## Ti3NbAl2C2 (space group P3m1)
the RPA on the bulk modulus (on r²SCAN's orbitals) results
B0 (RPA): 151 GPa

## Ti3WC4 (space group R-3m)
the RPA on the bulk modulus (on r²SCAN's orbitals) results
B0 (RPA): 289 GPa

## Cu2GaBS4 (space group I-4)
the RPA on the bulk modulus (on r²SCAN's orbitals) results
B0 (RPA): 100 GPa

## Cu2Ga2Te3S (space group C2)
the RPA on the bulk modulus (on r²SCAN's orbitals) results
B0 (RPA): 65.7 GPa

## rock salt NbC
the RPA on the bulk modulus (on r²SCAN's orbitals) results
B0 (RPA): 311 GPa
observed: bulk modulus 300 GPa (ultrasonic)

## CdAl4Sb4S (space group I-4)
the RPA on the bulk modulus (on r²SCAN's orbitals) results
B0 (RPA): 57.9 GPa

## KSr(CO3)F (space group P-6m2)
the RPA on the bulk modulus (on r²SCAN's orbitals) results
B0 (RPA): 50.4 GPa

## LiY2TlO (space group P4/mmm)
the RPA on the bulk modulus (on r²SCAN's orbitals) results
B0 (RPA): 82.5 GPa

## LaBi (space group Fm-3m)
the RPA on the bulk modulus (on r²SCAN's orbitals) results
B0 (RPA): 56 GPa
observed: bulk modulus 52 GPa (rock salt (B1), powder, high-pressure synchrotron XRD)

## Ag6ZnAl (space group P-6m2)
the RPA on the bulk modulus (on r²SCAN's orbitals) results
B0 (RPA): 107 GPa

## Mg3InN (space group Pm-3m)
the RPA on the bulk modulus (on r²SCAN's orbitals) results
B0 (RPA): 75.2 GPa

## Hf2ZrSi2 (space group P4/mbm)
the RPA on the bulk modulus (on r²SCAN's orbitals) results
B0 (RPA): 145.6 GPa

## Zr2Ni3P4 (space group P-4m2)
the RPA on the bulk modulus (on r²SCAN's orbitals) results
B0 (RPA): 168 GPa

## RbSr(CO3)F (space group P-6m2)
the RPA on the bulk modulus (on r²SCAN's orbitals) results
B0 (RPA): 50 GPa

## scheelite-type SrMoO4 (space group I4_1/a)
the RPA on the bulk modulus (on r²SCAN's orbitals) results
B0 (RPA): 72 GPa
observed: bulk modulus 73 GPa (from elastic constants compiled in Landolt-Börnstein)

## Ba5Bi2O2 (space group P4/mmm)
the RPA on the bulk modulus (on r²SCAN's orbitals) results
B0 (RPA): 40.4 GPa

## scheelite-type CaMoO4 (space group I41/a)
the RPA on the bulk modulus (on r²SCAN's orbitals) results
B0 (RPA): 79 GPa
observed: bulk modulus 81.5 GPa (single crystal, 298 K, Reuss value from single-crystal elastic constants)

## Mg2TiO4 (space group P4322)
the RPA on the bulk modulus (on r²SCAN's orbitals) results
B0 (RPA): 161 GPa
observed: Mg2TiO4 (cubic inverse spinel, Fd-3m): bulk modulus 152 GPa (ultrasonic measurements)

## Ca3InN (space group Pm-3m)
the RPA on the bulk modulus (on r²SCAN's orbitals) results
B0 (RPA): 53 GPa

## LaNb2Os2 (space group I4/mmm)
the RPA on the bulk modulus (on r²SCAN's orbitals) results
B0 (RPA): 169 GPa

## Zn2GeSiP4 (space group I-4)
the RPA on the bulk modulus (on r²SCAN's orbitals) results
B0 (RPA): 89.8 GPa

## SrGeSe2 (space group Pmc2_1)
the RPA on the bulk modulus (on r²SCAN's orbitals) results
B0 (RPA): 44 GPa

## ordered In0.2Al0.8Sb (space group Imm2)
the RPA on the bulk modulus (on r²SCAN's orbitals) results
B0 (RPA): 54.7 GPa

## LaCuOS (space group P4/nmm)
the RPA on the bulk modulus (on r²SCAN's orbitals) results
B0 (RPA): 93.9 GPa

## Sc3CuO (space group Cmcm)
the RPA on the bulk modulus (on r²SCAN's orbitals) results
B0 (RPA): 107.8 GPa